formula, space group, expt., theory, volume [Å³ per atom]
LaCoGe3, I4mm, volume = 18.67 Å³/atom (diffraction), HISS, 18.1